{"compound": "Sc4LiAg3Se8", "space_group": "I-4", "method": "HSE06", "energy of formation [eV per atom]": -1.4}
{"compound": "GaAlSr6O2", "space_group": "Fm-3m", "method": "r2SCAN+D4", "energy of formation [eV per atom]": -1.3}
{"compound": "HfTiO4", "space_group": "I41md", "method": "TM", "energy of formation [eV per atom]": -3.3, "experiment": "HfTiO4 (orthorhombic alpha-PbO2 type, disordered, Pbcn): formation enthalpy -2034 kJ/mol (powder, 298 K, oxide-melt solution calorimetry with tabulated oxide enthalpies)"}
{"compound": "ordered Cs0.2Rb0.8F", "space_group": "C2/m", "method": "optPBE-vdW", "remark": "doubtful: it includes the strain energy of another functional's geometry", "energy of formation [eV per atom]": -2.9}